formula & symmetry & case & functional & result & observed \\
\hline
TiSi & Cmmm & - & DFT (PBEsol) & lattice parameter along the a axis 3.623 angstrom; lattice parameter b 4.117 angstrom; c lattice constant 3.793 angstrom; calculated density 4.458 g cm⁻³; average nearest-neighbor distance ⟨dNN⟩ 2.623 angstrom & TiSi (FeB type, Pnma): density 4.34 g/cm³ \\
trigonal ordered WS0.5Se1.5 & P3m1 & - & r²SCAN+D3(BJ) & energy relative to the Pmn21 ordering 3.707 meV atom⁻¹ & - \\
hexagonal Na2SeO & P-6m2 & under an applied pressure of 5 GPa & HSE06@PBE & theoretical energy gap 1.24 eV & - \\
W & Fm-3m & - & SevenNet-l3i5 (machine-learned potential) & mean atomic volume 16.6 Å^3/atom & W (Im-3m): volume 15.85 Å³/atom (298 K, diffraction) \\
rhombohedral VInO3 & R3c & - & DFT (PBE) & DOS within ~0.2 eV of EF 0.647 states/eV per atom; DOS spin polarization near EF 97.92 % & - \\
GaAlO3 & Cm & +2% uniaxial strain along [010] & HSE06@PBE & theoretical energy gap 4.60 eV & GaAlO3 (alloy, R-3c): band gap 6.45 eV (film, XPS energy-loss onset) \\
orthorhombic NbRuIrCo & Pmmm & - & DFT (r2SCAN) & E_f -0.30 eV per atom & - \\
HfS2 & - & sheet & rev-vdW-DF2 & theoretical direct gap Eg,dir 2.064 eV & - \\